DFT results

CdHg$_5$Se$_2$Te$_4$ (space group Cm), external pressure of 2 GPa by PBEsol => atomic volume 31.2 Å^3/atom
Mg$_2$STe (space group R3m) by MACE-MPA-0 (machine-learned potential) => atomic volume 28.7 Å^3/atom
NbVFe (space group Imma) by MACE-MPA-0 (machine-learned potential) => atomic volume 14.2 Å^3/atom
MgCd3SeTe2S (space group Pm) by MACE-MPA-0 (machine-learned potential) => atomic volume 31.8 Å^3/atom
GeSe$_2$ (space group I4/mcm) by r²SCAN+rVV10 => atomic volume 22.2 Å^3/atom
4H-SiC by PET-OMat-S (machine-learned potential) => atomic volume 10.5 Å^3/atom [experiment: SiC (R3m): volume 10.33 Å³/atom (diffraction)]
Zn2Sn2AsBi3 (space group C2) by r2SCAN => atomic volume 32.1 Å^3/atom
CsVOBrCl$_3$ (space group P1), +1% (100) biaxial strain by PBEsol => atomic volume 28.3 Å^3/atom
Ti$_6$AgGe (space group P-6m2) by PBEsol => atomic volume 16.0 Å^3/atom
Ru$_3$Pt (space group Pm-3m) by r2SCAN => atomic volume 13.9 Å^3/atom
LaH$_2$Br (space group R-3m) by r²SCAN+D3(BJ)-ATM => atomic volume 18.7 Å^3/atom
Ba4Pt2ZnCuSb4 (space group Imm2) by PBEsol => atomic volume 28.9 Å^3/atom
AuZn$_5$ (space group P-62m), external pressure of 5 GPa by PBEsol => atomic volume 13.7 Å^3/atom
Ge (space group I4/mmm) by LDA => atomic volume 17.9 Å^3/atom [experiment: Ge (Fd-3m): volume 22.64 Å³/atom (298 K, diffraction)]
MoMnFeAl (space group P4mm) by HSEsol => atomic volume 12.0 Å^3/atom
PbCdSSe (space group P6$_3$mc) by PBEsol => atomic volume 31.3 Å^3/atom
Li$_2$TaNbO$_6$ (space group Amm2) by revTPSS => atomic volume 14.3 Å^3/atom
Ag2ZnPbS4 (space group I-4) by AM05 => atomic volume 23.3 Å^3/atom
Nb$_2$AsP (space group Pmc2$_1$) by AM05 => atomic volume 16.6 Å^3/atom
Mg$_4$TaNbN$_6$ (space group Cm), +0.8% (100) biaxial strain by r2SCAN => atomic volume 13.3 Å^3/atom
LaZnAl$_2$Si (space group Fmm2) by r2SCAN => atomic volume 19.4 Å^3/atom
TaTiSi$_2$ (space group Pmn2$_1$) by r2SCAN => atomic volume 14.9 Å^3/atom
HfSnPtS$_6$ (space group P3m1) by rVV10 => atomic volume 21.8 Å^3/atom
TiZr$_4$ (space group I4/m) by r²SCAN+SOC => atomic volume 22.1 Å^3/atom